Computed values

Calculations on ScZrRhCu (F-43m) (+2.25% biaxial strain in the (001) plane) with DFT-HSE06 yield a calculated band gap of 0.00 eV. Calculations on Ca8N2Bi2TeSe (Amm2) with DFT (LDA) yield a calculated band gap of 0.63 eV. Calculations on HgSrSi (P6₃/mmc) (+2.4% uniaxial strain along [0001]) with DFT-r2SCAN yield a calculated band gap of 0.00 eV. With B1WC, we obtain for AlGa3SbAs3 (Pm) a calculated band gap of 0.96 eV. Calculations on Y₄AsBiSb₂ (Cmmm) with DFT-HSE06 yield a calculated band gap of 0.00 eV. With DFT-PBEsol, we obtain for AuBiOSe (Cmme) (on the lattice of YAuOSe) a calculated band gap of 0.00 eV. With HISS, we obtain for Rb2Li2PtO4 (C2/m) (on the lattice of K2Li2PtO4) a calculated band gap of 3.91 eV. With HISS, we obtain for Co8N (Fm-3m) (on the lattice of Mn8N) (remark: doubtful: the cell isn't fully relaxed) a calculated band gap of 0.00 eV. Calculations on BiAuBa₂ (Fm-3m) (on the lattice of Ba2AuSb) with DFT-r2SCAN yield a calculated band gap of 0.71 eV. With DFT-PBEsol, we obtain for CsO2F2 (C2/m) (on the lattice of RbO2F2) a calculated band gap of 0.00 eV. Calculations on Ga₃AlW₈ (Immm) with DFT-PBEsol yield a calculated band gap of 0.00 eV. With DFT-HSE06, we obtain for AgAcOSe (P4/nmm) a calculated band gap of 1.97 eV. Calculations on WS₃ (Imma) with DFT-r2SCAN yield a calculated band gap of 0.00 eV. With DSH, we obtain for RhLaF₆ (R-3) (on the lattice of YRhF6) a calculated band gap of 8.31 eV. Calculations on InGa2P2As (I-4m2) (at 3 GPa) with DFT-HSE06 yield a calculated band gap of 1.85 eV. In experiments on unstrained AlP (zincblende, F-43m), the band gap is 2.43 eV (300 K, indirect). Calculations on wurtzite AlP (+1.6% biaxial strain in the (0001) plane) with DFT-PBEsol yield a calculated band gap of 1.71 eV. Calculations on MgCu2SiSe4 (Pmn21) with B3LYP yield a calculated band gap of 2.47 eV. With DFT-PBEsol, we obtain for Ta₂Si₃C₅ (P3m1) a calculated band gap of 0.00 eV. In experiments on MoC (NaCl type, Fm-3m), the band gap is 0 eV (a metal, no gap). Calculations on gamma'-MoC with HISS yield a calculated band gap of 0.00 eV. With DSH, we obtain for NbLi₃S₃Te (R3m) (+2% biaxial strain in the (0001) plane) a calculated band gap of 4.39 eV. Calculations on IrRbS₂ (R-3m) with DFT-HSE06 yield a calculated band gap of 2.29 eV. With mBEEF, we obtain for Y₆C₃Se₂S (C2/m) (+1.5% biaxial strain in the (001) plane) a calculated band gap of 0.38 eV. Calculations on Zn5SnSi (P4/mmm) with DFT (LDA) yield a calculated band gap of 0.00 eV. When PtSe2 (1T, P-3m1) is measured, the band gap is 0.62 eV (film, bilayer, scanning tunneling spectroscopy). Calculations on PtSe₂ (Fd-3m) (on the lattice of PtS2) with DFT-r2SCAN yield a calculated band gap of 0.45 eV. Calculations on In₂NiAgAu₂ (C2) (+3% biaxial strain in the (010) plane) with DFT-PBEsol yield a calculated band gap of 0.00 eV. Calculations on GaTl₂LiF₆ (P-3m1) with DFT-PBEsol yield a calculated band gap of 4.69 eV. In the lab, CuAl (C2/m) shows a band gap of 0 eV (metallic, no gap). With HISS, we obtain for CuAl (I4₁/amd) a calculated band gap of 0.00 eV. Experiment gives unstrained BiAgOSe (P4/nmm) a band gap of 0.96 eV (powder, optical characterization). With DFT-HSE06, we obtain for BiAgOSe (P4/nmm) (+3% biaxial strain in the (110) plane, other dimensions held) a calculated band gap of 0.94 eV. Calculations on CaIrGaZn (R3m) with r²SCAN+rVV10 yield a calculated band gap of 0.00 eV. With r²SCANh, we obtain for Ac₄N₂O₂BrCl (C222) a calculated band gap of 1.86 eV. With DFT (LDA), we obtain for AlBiS₃ (P2₁/m) a calculated band gap of 1.26 eV. Calculations on Ca₄SSe₃ (P4/mmm) with HSEsol yield a calculated band gap of 2.98 eV.